First-principles data

At the GFN1-xTB (tight binding) level, wurtzite indium nitride (at 3 GPa) shows a cell volume per atom of 16.8 A^3/atom. As measured, InN (P63mc) at ambient pressure has a volume of 15.39 Å³/atom (diffraction). At the PBEsol level, Sn5Se2Te3 (R-3m, rhombohedral) (under uniaxial strain of +1.2% in the [0001] direction) shows a cell volume per atom of 29.2 A^3/atom. According to MACE-MPA-0 (machine-learned potential), Sn2ZrTiO6 (Pmm2, orthorhombic) has a cell volume per atom of 15.0 A^3/atom. At the LDA level, CZTS (Cu2ZnSnS4) (I-42m, tetragonal) shows a cell volume per atom of 18.9 A^3/atom. Measurements on Cu2ZnSnS4 (I-4) find a volume of 20.02 Å³/atom (293 K, diffraction). At the PBE+U level, BaYCrO4 (Pnma, orthorhombic) shows a cell volume per atom of 13.8 A^3/atom. At the PBE level, Cu2CdSnO4 (C2/m) shows a cell volume per atom of 14.4 A^3/atom. At the SevenNet-l3i5 (machine-learned potential) level, InGaAl2As2Sb2 (Pm) shows a cell volume per atom of 28.3 A^3/atom. According to TPSS, AgAl (P-6m2, hexagonal) (-2% biaxial strain parallel to (0001)) has a cell volume per atom of 16.1 A^3/atom. Measurements on unstrained AgAl (R-3m) find a volume of 17.18 Å³/atom (diffraction). According to PET-OMat-S (machine-learned potential), GaSc3N4 (P4/mmm) has a cell volume per atom of 11.2 A^3/atom. At the EAM (force field) level, L12 Fe3Pd (Pm-3m) shows a cell volume per atom of 12.7 A^3/atom. Experimentally, it has a volume of 13.91 Å³/atom (diffraction). At the revPBE level, dinickel germanide (Ni2Ge) (P6_3/mmc, hexagonal) (at 10 GPa) shows a cell volume per atom of 11.7 A^3/atom. At the MACE-MPA-0 (machine-learned potential) level, AuNaTe4 (P2/c, monoclinic) (remark: doubtful: it relaxed to a cell whose proportions differ from the given one's by over 8%) shows a cell volume per atom of 33.2 A^3/atom.